Calculated properties

| Crystal | Space group | System | measured | Theory | Remark | Result |
|---|---|---|---|---|---|---|
| LuCaNa3Se4 | P-43m, cubic | - | - | SevenNet-l3i5 (machine-learned potential) | - | shear modulus (VRH average) 11.23 GPa; E_Hill 30.07 GPa; c11 46.11 GPa; c12 23.47 GPa; c44 11.17 GPa; Poisson's ratio (Voigt–Reuss–Hill average) 0.338 |
| ordered GaAs0.75P0.25 | P-43m, cubic | using the In4As3P cell parameters | - | GGA-PBE | doubtful; without LO-TO splitting | highest-frequency Γ mode without LO–TO splitting 219 1/cm |
| purple gold (Al2Au) | - | at p = 8 GPa | - | GGA-PBE | - | electronic density of states near the Fermi level (within about 0.2 eV) 0.285 states/eV per atom; mean magnitude of the group velocity on the Fermi surface 11.26 10⁵ m/s |
| CuZrSi2 | P4/nmm, tetragonal | -3% (001) biaxial strain | - | GGA-PBEsol | - | electronic density of states near the Fermi level (within about 0.2 eV) 0.353 states/eV per atom; elastic strain energy 23.53 meV atom⁻¹; ⟨σ∥⟩ (tension positive) -8.618 GPa |
| Ge2C3 | R-3m | on the lattice of Si2C3 | - | r²SCAN | - | calculated band gap 0.00 eV |
| ordered GeZr0.5Ti0.5O3 | Amm2, orthorhombic | - | - | r2SCAN+rVV10 | - | electron band mass 0.40 m_e |
| HgCo3C | Pm-3m, cubic | - | - | GGA-PBE | - | lowest zone-center optical phonon frequency (negative if imaginary) 120.7 1/cm |
| ZnCdGeO4 | Imma, orthorhombic | +1.5% (010) biaxial strain | - | MACE-MPA-0 (machine-learned potential) | - | volume 12.3 Å^3/atom |
| Ge3SeTe2 | C2/m, monoclinic | at p = 3 GPa | - | r²SCAN | - | d_max from Se to its first coordination shell 2.817 Å; relative volume change -4.762 % |
| GeMoCSn | Pmm2, orthorhombic | - | - | GGA-PBE | - | volume 20.0 Å^3/atom |
| Ti4Se3Te5 | P3m1 | - | - | LDA | doubtful: it includes the strain energy of another functional's geometry | E_f -0.75 eV per atom |
| Nb2SSe2Te | P3m1 | P3m1 order with 31% unlike pairs | - | LDA | - | calculated band gap 0.00 eV |
| CdI2-type HfS2 | - | - | bulk modulus = 31.9 GPa | vdW-DF-C09 | - | bulk elastic modulus 46 GPa |
| ordered AlP0.5Sb0.5 | P3m1, trigonal | -1% [11-20] uniaxial strain | - | GW (G0W0 from PBE) | - | calculated lowest direct band-gap energy E_dir 1.028 eV |
| pyrite-type PdSe2 | - | - | PdSe2 (Pbca): volume = 21.20 Å³/atom (diffraction) | GGA-PBE | - | volume 20.5 Å^3/atom |
| AgAsNF | R3m, rhombohedral | using the NaAsNF cell parameters | - | PBE+D3(BJ) | - | average distance from each atom to its closest neighbor 2.224 Å; mean distance d_avg of the 3 nearest atoms from the Ag site 2.394 Å |
| LiInSeTe | I212121 | -0.75% biaxial strain in the (001) plane | - | MACE-MPA-0 (machine-learned potential) | - | elastic strain energy 0.334 meV atom⁻¹; ⟨σ∥⟩ (tension positive) -0.240 GPa |
| CaPbZr2O6 | P4mm | - | - | GGA-PBEsol | doubtful | hole effective mass mh* harmonically averaged over directions 1.017 m_e |
| CaSi | P6_3/mmc, hexagonal | - | - | MACE-MPA-0 (machine-learned potential) | - | energy difference ΔE with respect to the Cmcm phase 514.5 meV atom⁻¹ |
| ordered In0.75Ga0.25Se | Cm, monoclinic | +1.2% [010] uniaxial strain | - | HSE06@PBE | - | calculated lowest direct band-gap energy E_dir 0.761 eV |
| Pb6SSe2Te3 | C2/m, monoclinic | (001) plane strained biaxially by +3.6%, remaining dimensions unchanged | - | GGA-PBEsol | doubtful | hole effective mass mh* harmonically averaged over directions 0.140 m_e |
| rhombohedral TaBiBa2O6 | - | - | - | SevenNet-0+D3(BJ) (machine-learned potential) | without LO-TO splitting | highest-frequency Γ mode without LO–TO splitting 758 1/cm |
| MoRuN2 | R-3m, rhombohedral | at p = 8 GPa | - | PET-OMat-S (machine-learned potential) | - | volume 9.6 Å^3/atom |
| Ta2S5 | Pbam | - | - | SevenNet-l3i5+D3(BJ) (machine-learned potential) | - | E_f -0.74 eV per atom |
| rock-salt YAs | Fm-3m | at 1.5 GPa | YAs (Fm-3m) at ambient pressure: volume = 24.21 Å³/atom (diffraction) | r²SCAN | - | volume 24.3 Å^3/atom |
| ordered Sn0.5GeSi1.5N4 | Pm, monoclinic | +2% [001] uniaxial strain, lateral dimensions fixed | - | HSE06@PBE | - | calculated band gap 3.54 eV |
| Li2TaNbO6 | R3 | +1% biaxial strain in the (11-20) plane | - | CHGNet 0.3.0 (machine-learned potential) | - | elastic strain energy 1.294 meV atom⁻¹; ⟨σ∥⟩ (tension positive) 1.853 GPa |
| ordered Sn0.25Ge0.75Te0.25Se0.75 | Pm, monoclinic | (001) plane strained biaxially by +2.4%, remaining dimensions unchanged | - | LDA | - | hole effective mass mh* harmonically averaged over directions 0.371 m_e; elastic strain energy 8.372 meV atom⁻¹; ⟨σ∥⟩ (tension positive) 2.177 GPa |
| CoTi | Pm-3m, cubic | +1.5% (001) biaxial strain | - | vdW-DF-cx | - | electronic density of states near the Fermi level (within about 0.2 eV) 1.338 states/eV per atom; mean magnitude of the group velocity on the Fermi surface 3.115 10⁵ m/s; highest spin moment of any atom 0.000 μB |
| SnCdSTe | P4/mmm, tetragonal | - | - | GGA-PBE | - | electronic density of states near the Fermi level (within about 0.2 eV) 0.174 states/eV per atom; mean magnitude of the group velocity on the Fermi surface 7.397 10⁵ m/s |
| SiO2 | C2, monoclinic | (001) plane strained biaxially by +1.5%, remaining dimensions unchanged | - | GGA-PBE | doubtful | hole effective mass mh* harmonically averaged over directions 4.591 m_e; elastic strain energy 3.053 meV atom⁻¹ |
| calcite-type NaNO3 | - | - | - | HSEsol | - | calculated band gap 4.98 eV |